With HISS, we obtain for Hf3Sn [Pm-3m] a frequency of the lowest Γ-point optical mode (negative values denote imaginary frequencies) of 117.5 cm⁻¹.
Calculations on AgNiSn [P42/mmc] with r2SCAN meta-GGA yield a ρ of 8.705 g/cc, a mean nearest-neighbor separation of 2.608 Å, a lattice parameter along the a axis of 4.362 Å, a lattice constant c of 5.719 Å and a ⟨d⟩ from the Ag site to its 10 NNs of 2.849 Å.
Calculations on ordered Ni2Ge0.5Si0.5 [P4mm] with DFT (PBEsol) yield a DOS near EF (about ±0.2 eV) of 0.251 states/eV per atom, a Drude ħω_p (rms average over x, y and z) of 3.089 eV, a ħω_p,ab of 3.203 eV, a c-axis Drude plasma frequency of 2.848 eV, a directionally averaged resistivity–mean free path product of 24.57 10⁻¹⁶ Ω m² and a (ρλ)_ab of 21.92 10⁻¹⁶ Ω m².
With SCAN, we obtain for ordered TaW0.5Mo0.5 [Fm-3m] (remark: doubtful: it includes the strain energy of another functional's geometry) a formation energy from the elements of -0.15 eV atom⁻¹.
Calculations on Zn2SiO4 [I-42m] (+0.5% uniaxial strain along [001]) with DFT-LDA yield a strain energy of 0.031 meV/atom and a σ_uniaxial (tensile > 0) of 0.168 GPa.
With r2SCAN meta-GGA, we obtain for Al5PAsSb3 [R3m] an electron effective mass of 0.17 m0.
Calculations on InGaBP3 [P63mc] with r2SCAN meta-GGA yield a lattice parameter along the a axis of 3.727 Å, a lattice constant c of 18.97 Å, a ρ of 4.195 g/cc, a mean nearest-neighbor separation of 2.213 Å, a shortest Ga nearest-neighbour distance of 2.315 Å and a d_max from Ga to its first coordination shell of 2.323 Å.
With RS-DDH, we obtain for AgBC4N4 [P-43m] (uniaxially strained by +2.25% along [111]) a calculated direct gap Eg,dir of 8.220 eV.
Calculations on Zn4AuCu [P4/mmm] (at the lattice parameters of Pd4AuCu) with r2SCAN meta-GGA yield a DOS near EF (about ±0.2 eV) of 0.219 states/eV per atom, a Drude ħω_p (rms average over x, y and z) of 8.703 eV, a ħω_p,ab of 8.828 eV, a c-axis Drude plasma frequency of 8.446 eV, a directionally averaged resistivity–mean free path product of 9.193 10⁻¹⁶ Ω m² and a (ρλ)_ab of 8.820 10⁻¹⁶ Ω m².
Calculations on SrAuZnGa [R3m] with r2SCAN meta-GGA yield a frequency of the lowest Γ-point optical mode (negative values denote imaginary frequencies) of 50.53 cm⁻¹.
With HSE06 hybrid DFT, we obtain for MgZn4SeTe4 [Imm2] (remark: doubtful: it includes the strain energy of another functional's geometry) a formation energy from the elements of -0.75 eV atom⁻¹.
With PET-MAD-S 1.6 (machine-learned potential), we obtain for RaCaSe2 [R-3m] an atomic volume of 32.8 Å3/atom.
Calculations on HfZr2 [I4/mmm] with r2SCAN+SOC yield an atomic volume of 23.0 Å3/atom.
With AM05, we obtain for Al2Si2O7 [C2/m] an atomic volume of 9.8 Å3/atom.
Calculations on Nb3Mo5 [P4mm] with PET-MAD-S 1.6 (machine-learned potential) yield an elastic stiffness constant C44 of 54.22 GPa, a Poisson's ratio (Voigt–Reuss–Hill average) of 0.305, a polycrystalline longitudinal elastic wave velocity vl of 5.121 km s⁻¹, a polycrystalline transverse sound velocity of 2.710 km s⁻¹ and a Debye temperature ΘD from the average sound velocity of 353.5 K.
With r2SCAN+rVV10, we obtain for IrPdMg2 [Fm-3m] a DOS near EF (about ±0.2 eV) of 0.327 states/eV per atom and an average band velocity magnitude at EF of 8.124 10⁵ m/s.
Calculations on NaCaP [P4/nmm] with PET-MAD-S 1.6 (machine-learned potential) (remark: without LO-TO splitting) yield a highest Γ-point phonon frequency of 259 cm⁻¹.
Experiment gives unstrained NiSi (Pnma) a band gap of 0 eV (metallic, no gap). With HSE06 hybrid DFT, we obtain for MnP-type NiSi (uniaxially strained by +1.5% along [010]) a calculated VBM–CBM gap of 0.00 eV.
Calculations on Ti2NbAl9 [P-3m1] with HSEsol yield a DOS near EF (about ±0.4 eV) of 0.434 states/eV per atom.
With TASK, we obtain for LiNbSO6 [R3] a directionally averaged hole effective mass (harmonic mean) of 3.198 m0.
With HSE06 hybrid DFT, we obtain for Sc3Pb [P63/mmc] a calculated VBM–CBM gap of 0.00 eV.
Calculations on CdMgSTe [Pmm2] with MS0 yield a calculated VBM–CBM gap of 1.50 eV.
Calculations on YGa2 [Cmcm] (at the lattice parameters of ScGa2) with DFT (PBEsol) (remark: without LO-TO splitting) yield a highest Γ-point phonon frequency of 273 cm⁻¹.
Calculations on ordered Sc0.5In0.5N [R-3m] with mBJ yield a calculated VBM–CBM gap of 2.74 eV.
With HSE06 hybrid DFT, we obtain for ZnAlBiTe [R3m] an atomic volume of 30.5 Å3/atom.
Calculations on La3YSe6 [P3m1] with DFT (PBEsol) yield a frequency of the lowest Γ-point optical mode (negative values denote imaginary frequencies) of 48.87 cm⁻¹, an average ε∞ of 8.650 and a static refractive index n(0) averaged over directions of 2.941.
Experiment gives PbO2 (P42/mnm) a volume of 13.88 Å³/atom (diffraction). Calculations on PbO2 [Pnma] with MS-B86bl yield an atomic volume of 13.9 Å3/atom.
In the lab, AlP (F-43m) shows a formation enthalpy of -166.5 kJ/mol (single crystal, 298 K). Calculations on AlP [P42/mnm] with SCAN+rVV10 yield a formation energy from the elements of -0.66 eV atom⁻¹.
Calculations on LaTi5Al4 [P4/mmm] (at the lattice parameters of LaSc5Al4) with mBEEF (remark: doubtful) yield a net magnetic moment μ of 0.57 Bohr magnetons per atom.
With r2SCAN meta-GGA, we obtain for TaNb2SiC4 [P3m1] (at 4.5 GPa) (remark: without LO-TO splitting) a highest Γ-point phonon frequency of 745 cm⁻¹.
Calculations on Sn2Si7C [R3m] with MACE-MPA-0 (machine-learned potential) yield a formation energy from the elements of 0.24 eV atom⁻¹.
Calculations on Ir3RhIn4 [Im-3m] with PET-OMAD-S (machine-learned potential) yield a maximum zone-centre vibrational frequency of the computational cell of 202.8 cm⁻¹.